In experiments on SrTiO3 (Pm-3m), the volume is 11.91 Å³/atom (diffraction). We ran r²SCAN on tausonite (strontium titanium trioxide) and found that its cell volume per atom is 12.0 Å³ per atom.